Calculated properties

Compound & Symmetry & Case & Theory & Remark & Result & measured \\
\hline
trigonal InTe2 & P-3m1 & biaxially strained by +0.5% in the (10-10) plane & HSEsol & - & density of states within about 0.2 eV of the Fermi energy 0.507 states/eV per atom; average band velocity magnitude at EF 8.203 10⁵ m/s & - \\
orthorhombic Al5InP6 & C222 & biaxially strained by -2.25% in the (001) plane & HSE06@PBE & - & calculated min. direct gap 2.393 eV & - \\
rhombohedral ZrTi5VN7 & R3m & - & SevenNet-l3i5 (machine-learned potential) & - & bulk elastic modulus 286 GPa & - \\
BaCaCu4O6 & P21/m & - & SevenNet-l3i5 (machine-learned potential) & - & bulk elastic modulus 50 GPa & - \\
triclinic C10H8Br2Cl2N2Pt & P-1 & pressure: 4 GPa & rVV10 & - & lowest zone-center optical phonon frequency (negative if imaginary) 53.32 cm-1 & - \\
trigonal CrMo2HfN4 & P3m1 & - & DFT-r2SCAN & - & calculated VBM–CBM gap 0.00 eV & - \\
monoclinic ordered Ge1.5Si1.5N4 & C2 & - & PET-MAD-S 1.6+D3(BJ) (machine-learned potential) & without LO-TO splitting & maximum zone-center phonon frequency (no LO-TO splitting) 939 cm-1 & - \\
Hf2Zr2Se7Te & Cm & +2% uniaxial strain along [001], other dimensions held & r2SCAN+D3(BJ) & - & avg. NN distance rNN 2.697 Å; shortest bond length from Zr to its first coordination sphere 2.674 Å; distance from Zr to its farthest first-shell neighbor 2.897 Å & - \\
beta-CuCNS & R3m & - & HSE06+BSE & - & ground-state direct-exciton binding energy 0.418 eV; optical gap (lowest bright exciton) 3.254 eV; n at 589 nm including e–h interaction 2.321 & - \\
tetragonal Ga5CoFe4 & P4/mmm & biaxially strained by +2% in the (001) plane & BEEF-vdW & - & density of states within about 0.2 eV of the Fermi energy 0.976 states/eV per atom; spin polarisation in the vicinity of the Fermi level -67.87 %; maximum site-projected spin moment 0.851 μB & - \\
K2TlBr3 & Immm & - & vdW-DF2 & - & lowest zone-center optical phonon frequency (negative if imaginary) 40.14 cm-1 & - \\
trigonal ReMoTiTe6 & P3m1 & - & LAK & doubtful & density of states within about 0.2 eV of the Fermi energy 0.327 states/eV per atom & - \\
cubic CO2 & Fm-3m & - & BEEF-vdW & - & V/N 7.8 Å³ per atom & CO2 (Pa-3): volume 14.82 Å³/atom (150 K, diffraction) \\
monoclinic Ni4PdCo3 & C2/m & (100) in-plane biaxial strain of +2%, no out-of-plane cell relaxation & DFT-PBEsol & - & avg. NN distance rNN 2.456 Å; shortest bond length from Pd to its first coordination sphere 2.548 Å; distance from Pd to its farthest first-shell neighbor 2.592 Å & - \\
tetragonal AuCsBr2 & P4/nmm & - & WC & - & electron effective mass 0.19 m0 & - \\
In3AlN3As & Pm & +2.4% biaxial strain in the (100) plane & PET-OMat-S+D3(BJ) (machine-learned potential) & - & V/N 17.5 Å³ per atom & - \\
tetragonal Zn2Sn2PbTe5 & I4mm & - & DFT-r2SCAN & - & E_form -0.24 eV/atom & - \\
tetragonal Nb2SrK2O7 & I4/mmm & - & MS2 & - & calculated VBM–CBM gap 1.63 eV & - \\
μ-Ni7Nb6 & - & - & DFT-HSE06 & - & calculated VBM–CBM gap 0.00 eV & - \\
orthorhombic Pt2Ta2GeSi & Pmc2_1 & - & vdW-DF2 & - & V/N 17.2 Å³ per atom & - \\
LaAlF6 & Fm-3m & -2% uniaxial strain along [110] & rSCAN & - & V/N 17.5 Å³ per atom & - \\
rhombohedral SnCu5 & R32 & - & SCAN & - & density of states within about 0.2 eV of the Fermi energy 0.273 states/eV per atom & - \\
orthorhombic Zn2HgCdS4 & Aem2 & - & PET-OMAD-S (machine-learned potential) & - & V/N 21.9 Å³ per atom & - \\
monoclinic InTa2Se2S2 & Cc & 71% unlike-species pairs, Cc ordering & DFT-PBEsol & - & E_form -0.91 eV/atom & - \\
monoclinic Sn4Hg4S2Te5Se & P2/m & - & PET-OMat-S (machine-learned potential) & without LO-TO splitting & maximum zone-center phonon frequency (no LO-TO splitting) 158 cm-1 & - \\
Al7PSb6 & I-4m2 & - & WC & doubtful: it includes the strain energy of another functional's geometry & E_form -0.17 eV/atom & - \\
trigonal ZnCd5SSe5 & P3m1 & biaxially strained by -2% in the (0001) plane & DFT-r2SCAN & - & V/N 26.7 Å³ per atom & - \\
orthorhombic AlMn3B4 & Pmmm & biaxially strained by +1% in the (001) plane & DFT-PBEsol & - & strain energy 2.666 meV per atom; average of the two in-plane principal stresses (tension taken as positive) 5.215 GPa & - \\
Ga5P4Sb & R3m & - & DFT-r2SCAN & - & V/N 21.8 Å³ per atom & - \\
CrVO4-type VInO4 & - & - & TASK & - & calculated min. direct gap 4.187 eV & - \\
MgHg2STe2 & Cm & at 2 GPa & DFT-HSE06 & - & V/N 29.9 Å³ per atom & - \\
NbW4Mo5 & P4/mmm & - & r2SCAN+rVV10 & doubtful & density of states within about 0.2 eV of the Fermi energy 0.577 states/eV per atom & - \\